DFT results

r2SCAN predicts that TiRuNiAl (F-43m) (in the TiFeNiAl lattice) has a net magnetization of 0.2 μB/atom.

GW (G0W0 from HSE06) predicts that O (P42/mnm) (at 3 GPa) has a theoretical band-gap energy of 7.4 eV.

HSE06+D3(BJ) predicts that PbCl4 (C2/c) has a V/N of 30 Å³/atom. Experiment gives it a volume of 30.40 Å³/atom (150 K, diffraction).

HSE06 gives ScZn2SbO6 (R3) (+2.4% uniaxial strain along [0001]) a theoretical band-gap energy of 4.4 eV.

PBEsol predicts that BaCaPtAl (R3m) has an electron-phonon resistivity at 300 K of 67 uOhm cm.

HSE06 gives Al2SiTe (I-42d) (+1.5% shear strain between [001] and [100]) an average nearest-neighbour interatomic distance of 2.505 Å, a shortest Te–neighbor distance in the first coordination shell of 2.733 Å and a distance from Te to its farthest first-shell neighbor of 2.748 Å.

HSE06+BSE gives BeZn$_{2}$S$_{3}$ (Imm2) (3 GPa) a n$_{BSE}$(589 nm) of 2.606.

WC gives InHCl (I4/mmm) an E$_{f}$ of -0.5 eV/atom.

LDA gives TiHfN$_{2}$ (R-3m) a V/N of 10 Å³/atom.

r2SCAN predicts that Na2Ti2O5 (C2/m) has a lattice parameter a of 11.72 Å, a lattice constant b of 3.654 Å, a c-axis length of 5.737 Å, a volumetric mass density of 3.034 g/cm^3, an average nearest-neighbour interatomic distance of 1.913 Å and a lattice angle β of the conventional cell of 99.07 °. As measured, Na2Ti2O5 (orthorhombic) has a density of 3.42 g/cm³.

rVV10 gives AlBiSe (P21/m) (-2.4% uniaxial strain along [010]) a V/N of 30 Å³/atom.

PET-MAD-S 1.6 (machine-learned potential) predicts that BiTe$_{3}$ (P4/mmm) has a lowest zone-centre optic mode frequency (negative when imaginary) of 25.52 cm⁻¹.